According to GGA-PBEsol, HfZrO4 in P-4m2 (-1% biaxial strain in the (001) plane) has an energy relative to the unstrained structure of 4.403 meV atom⁻¹ and a direction-averaged in-plane stress σ<sub>ip</sub> (positive for tension) of -6.125 GPa.
At the GGA-PBE level, thortveitite (Sc2Si2O7) in C2/m shows a ⟨d<sub>NN</sub>⟩ (Sc site, 6-fold coordination) of 2.143 angstrom.
At the PBE+D3(BJ) level, silica in P6<sub>2</sub>22, no. 180 shows a volume of 14 A^3/atom. Experimentally, SiO2 (P6222) has a volume of 13.23 Å³/atom (diffraction).
According to GGA-PBEsol, ordered HgSe<sub>0.2</sub>Te<sub>0.8</sub> in R3m, no. 160 has a volume of 33 A^3/atom.
At the PBE+D3(BJ) level, ordered GaSe<sub>0.625</sub>S<sub>0.375</sub> in P3m1, no. 156 shows a hole effective mass (harmonic mean over directions) of 0.285 m0.
According to GGA-PBEsol, Sn<sub>3</sub>GeSi<sub>2</sub>N<sub>8</sub> in Pm, no. 6 (under biaxial strain of +3% in the (001) plane, other dimensions fixed) has an energy relative to the unstrained structure of 20.28 meV atom⁻¹ and a direction-averaged in-plane stress σ<sub>ip</sub> (positive for tension) of 7.887 GPa.
According to GFN1-xTB (tight binding), a 2D sheet of niobium diselenide (uniaxial ε = -1% along the shortest lattice translation) has a theoretical band gap E<sub>g</sub> of 0.0 eV.
According to PBE0@PBE, Ba<sub>2</sub>BiTaO<sub>6</sub> in C2/m, no. 12 (under biaxial strain of +1% in the (001) plane, other dimensions fixed) has a theoretical min. direct gap of 4.441 eV. When Ba2BiTaO6 (R-3) is measured, the band gap is 3.2 eV (film, 40 nm, optical absorption).
According to DFT-LDA, KSbS<sub>2</sub> in R-3m, no. 166 has a Hill shear modulus of 27.87 GPa, an isotropic Young's modulus in the Voigt–Reuss–Hill (VRH) scheme of 70.72 GPa, a c<sub>11</sub> of 92.14 GPa, a c<sub>12</sub> of 27.05 GPa and a c<sub>13</sub> of 35.56 GPa.
According to SevenNet-0 (machine-learned potential), Ba<sub>2</sub>SnPbO<sub>6</sub> in P4/mmm, no. 123 has a volume of 16 A^3/atom.
According to PET-OMat-S (machine-learned potential), InGa2N2Sb in Imm2 has a Hill shear modulus of 38.26 GPa, an isotropic Young's modulus in the Voigt–Reuss–Hill (VRH) scheme of 98.48 GPa, a Poisson's ratio from the Hill-averaged bulk and shear moduli of 0.287, an isotropic aggregate V<sub>P</sub> of 4.509 km/s, a polycrystalline transverse sound velocity of 2.466 km/s and a θ<sub>D</sub>^el of 313.7 K.
At the r2SCAN+D3(BJ) level, SnCdO<sub>2</sub> in P2<sub>1</sub>/m, no. 11 shows a hole effective mass (harmonic mean over directions) of 0.880 m0.
According to GGA-PBEsol, Mg<sub>2</sub>InGa<sub>3</sub>O<sub>8</sub> in R-3m, no. 166 (ε<sub>biax</sub> = +1.6% in the (0001) plane) (remark: doubtful) has a hole effective mass (harmonic mean over directions) of 1.547 m0.
At the GGA-PBE level, MoSn2 in P6222 shows an E<sub>form</sub> of 0.2 eV/atom.
At the GGA-PBE level, Si2GeSn in Pmm2 (-2.4% biaxial strain in the (001) plane) shows a unit cell dimension a of 3.997 angstrom, a b of 4.023 angstrom, a cell parameter along the c axis of 5.967 angstrom, a mass per unit volume of 4.284 g/cm^3, a mean nearest-neighbour distance of 2.447 angstrom and a smallest first-neighbour distance of germanium of 2.433 angstrom.
At the LAK level, rock-salt CdS in Fm-3m shows a polycrystalline transverse sound velocity of 2.434 km/s and a θ<sub>D</sub>^el of 291.3 K. Measurements on CdS (hexagonal, point group 6mm, P63mc) find a transverse speed of sound of 1800 m/s, or 1.8 km/s (single crystal, shear mode). Measurements on CdS (wurtzite, P63mc) find a Debye temperature of 220 K.
According to r2SCAN meta-GGA, In<sub>2</sub>GaAs<sub>3</sub> in P3m1, no. 156 has a mass per unit volume of 5.452 g/cm^3, a mean nearest-neighbour distance of 2.547 angstrom, a unit cell dimension a of 4.218 angstrom, a cell parameter along the c axis of 10.36 angstrom and a ⟨d<sub>NN</sub>⟩ (As site, 4-fold coordination) of 2.586 angstrom.
At the AM05 level, NbCrP<sub>8</sub> in C2, no. 5 (keeping the VCrP<sub>8</sub> lattice) shows a DOS within ~0.2 eV of E<sub>F</sub> of 0.253 states/eV per atom.
According to PBE0@PBE, HfPtS2Se2 in P3m1 has a theoretical min. direct gap of 2.736 eV.
According to GGA-PBEsol, strontiofluorite (strontium fluoride) has a volume of 16 A^3/atom. In experiments on it, the volume is 15.54 Å³/atom (diffraction).
According to r2SCAN meta-GGA, vanadium(V) oxyfluoride in Pnc2, no. 30 (ε<sub>biax</sub> = +1.5% in the (100) plane) has a theoretical min. direct gap of 2.444 eV.
At the DFT-LDA level, LiSbCl2I2 in P3m1 (at 3 GPa) shows a DOS within ~0.2 eV of E<sub>F</sub> of 0.585 states/eV per atom.
According to GGA-PBE, PFeNi<sub>2</sub>O<sub>6</sub> in R3, no. 146 has a mass per unit volume of 5.450 g/cm^3, a mean nearest-neighbour distance of 1.808 angstrom, a unit cell dimension a of 4.814 angstrom and a ⟨d<sub>NN</sub>⟩ (P site, 6-fold coordination) of 1.743 angstrom.
At the GGA-PBEsol level, TaNbN2 in P-6 shows a lowest zone-centre optic mode frequency (negative when imaginary) of 155.4 cm⁻¹.
At the GGA-PBE level, Ga2AlNAs2 in P3m1 (+1.5% biaxial strain in the (0001) plane) shows a unit cell dimension a of 3.861 angstrom, a cell parameter along the c axis of 9.230 angstrom, a mass per unit volume of 4.601 g/cm^3, a mean nearest-neighbour distance of 2.219 angstrom, a smallest first-neighbour distance of arsenic of 2.415 angstrom and a maximum distance from As to its first-shell neighbors of 2.474 angstrom.
At the DFT-LDA level, MnCoAgSn in F-43m, no. 216 (+1.6% [111] uniaxial strain, lateral dimensions fixed) shows a mean nearest-neighbour distance of 2.659 angstrom, a smallest first-neighbour distance of manganese of 2.646 angstrom and a maximum distance from Mn to its first-shell neighbors of 2.762 angstrom.
At the PBE+D3 level, ordered Ge<sub>0.5</sub>Si<sub>4.5</sub>C in Pm, no. 6 (under uniaxial strain of -1% in the [100] direction) shows a DOS within ~0.4 eV of E<sub>F</sub> of 0.083 states/eV per atom.
At the GGA-PBEsol level, HfCoNiSi2 in I-4m2 (+1.5% shear strain between [100] and [001]) shows a DOS within ~0.2 eV of E<sub>F</sub> of 0.693 states/eV per atom, a spin polarization P close to the Fermi level of 5.15 %, a highest spin magnetic moment among all atomic sites of 0.284 μB, an energy relative to the unstrained structure of 0.991 meV atom⁻¹ and a shear stress of 1.631 GPa.
According to GGA-PBEsol, WTaSb<sub>2</sub> in P-6m2, no. 187 has a DOS within ~0.2 eV of E<sub>F</sub> of 0.692 states/eV per atom and a ⟨v<sub>F</sub>⟩ of 3.510 10⁵ m/s.
According to PW91, Au8O3S in P-42m (+1.6% biaxial strain in the (001) plane, other dimensions held) has a hole effective mass (harmonic mean over directions) of 0.308 m0.
At the GGA-PBEsol level, smithsonite (ZnCO3) in R-3c shows a lowest zone-centre optic mode frequency (negative when imaginary) of 150.7 cm⁻¹, an ε<sub>∞</sub> (isotropic average) of 3.486, a directionally averaged long-wavelength refractive index of 1.867 and a birefringence Δn (n<sub>e</sub> − n<sub>o</sub>) of -0.255. As measured, it has a refractive index of 1.7 and a size of the birefringence of 0.23 (smithsonite, at 589 nm).
According to GGA-PBEsol, Ti3Al5 in Pmmm (-1% uniaxial strain along [100]) has a maximum distance from Al to its first-shell neighbors of 2.934 angstrom and an average transverse strain of 0.293 %.